Computed values

C2Hf3N2Ti (P4mm), (110) surface, 4.5 Å thin film by PBE => calculated VBM–CBM gap 0.0 eV
ordered In0.5Ga0.5Se (P3m1) by HSE06+D3(BJ) => calculated VBM–CBM gap 1.1 eV
MoGe2, (001) film, about 12 Å thick, with Si for the outermost Ge by PBEsol+SOC => calculated VBM–CBM gap 0.0 eV
AlSb2Sc (R3m), (11-20) surface, 4.5 Å thin film by HSE06 (remark: doubtful: the cells may differ in a second way, such as a distortion that only some of them made, so their differences needn't come from the stated change) => calculated VBM–CBM gap 1.6 eV
SSeZr, free-standing 2D crystal by PBE => calculated VBM–CBM gap 0.7 eV
NiSi2Ti (Pmmn), (100) surface, 5.8 Å thin film by LDA => calculated VBM–CBM gap 0.0 eV
HfPt2S6 (P-31m), free-standing 2D crystal, thickness of 2 layers by r2SCAN+D3(BJ) => calculated VBM–CBM gap 1.5 eV
AlB2-type chromium diboride by LDA => calculated VBM–CBM gap 0.0 eV; vs experimental value: band gap = 0 eV (a metal, no gap)
AlNiRuTi (P4mm), (110) surface, 6.4 Å thin film by r2SCAN => calculated VBM–CBM gap 0.0 eV
BGeLiO4 (I-4), (100) surface, 11.4 Å thin film by r2SCAN => calculated VBM–CBM gap 3.9 eV
CoCu5 (P2/m), (001) surface, 12.4 Å thin film by PBEsol => calculated VBM–CBM gap 0.0 eV
RuCoGa2 (P4/mmm), (110) surface, 8.2 Å film by LDA => calculated VBM–CBM gap 0.0 eV
Se4SnV (P2/m), free-standing 2D crystal, 1-layer slab by vdW-DF-cx => calculated VBM–CBM gap 0.0 eV
Au3Bi (Pmmn), (100) surface, 11.6 Å thin film by PBE => calculated VBM–CBM gap 0.0 eV
Hf2Se3Te3Zr (Cm), free-standing 2D crystal, 1-layer slab by PBEsol => calculated VBM–CBM gap 0.0 eV
O2PbSn, free-standing 2D crystal by PBE => calculated VBM–CBM gap 2.5 eV
hafnium orthosilicate (Cmmm) by WC => calculated VBM–CBM gap 1.7 eV; vs experimental value: HfSiO4 (amorphous): band gap = 6.0 eV
tantala (Cmmm), (010) surface, 19.7 Å thin film by HSE06@PBE => calculated VBM–CBM gap 2.8 eV; vs experimental value: bulk Ta2O5 (phase not stated): band gap = 3.85 eV (crystalline)
CN2Ta2W (Amm2), (010) surface, 4.4 Å thin film by vdW-DF => calculated VBM–CBM gap 0.0 eV
Fe2PdRu (P4/mmm) by PBEsol (remark: not the ground state) => calculated VBM–CBM gap 0.0 eV
CdPt2Sr2 (Immm), (100) surface, 9.1 Å thin film by LDA => calculated VBM–CBM gap 0.0 eV
CoSiV (F-43m) by HSE03 => calculated VBM–CBM gap 1.3 eV
In3GaP2As2 (Cm) by HSE06@PBE => calculated VBM–CBM gap 0.9 eV
alpha-aluminum oxide (R-3c) by r2SCAN => calculated VBM–CBM gap 7.0 eV; vs experimental value: band gap = 8.8 eV
tricopper silicide (I4/mmm) by revPBE => calculated VBM–CBM gap 0.0 eV
orthorhombic magnesium silicon nitride (Pna21) by GLLB-SC => calculated VBM–CBM gap 6.8 eV; vs experimental value: band gap = 5.6 eV (wurtzite-type superstructure, orthorhombic, powder, X-ray absorption and emission spectroscopy)
yttrium monochloride (R-3m), free-standing 2D crystal, 1-layer slab by r2SCAN+rVV10 => calculated VBM–CBM gap 0.0 eV
1T-NbS2 (P-3m1) by WC => calculated VBM–CBM gap 0.0 eV; vs experimental value: NbS2 (2H, P63/mmc): band gap = 0 eV (a metal, no gap)
AsGaInP (R3m) by HSE06 => calculated VBM–CBM gap 0.5 eV
BiGeSbTe4 (R3m) by r2SCAN+rVV10 => calculated VBM–CBM gap 0.4 eV; vs experimental value: BiGeSbTe4 (trigonal, R-3m): band gap = 0.2 eV
tellurium, (0001) slab, ~14 Å thick, outermost Te replaced by S by PBEsol+D3(BJ) => calculated VBM–CBM gap 0.0 eV
GeMgO4Sn2, free-standing 2D crystal by PBEsol => calculated VBM–CBM gap 2.5 eV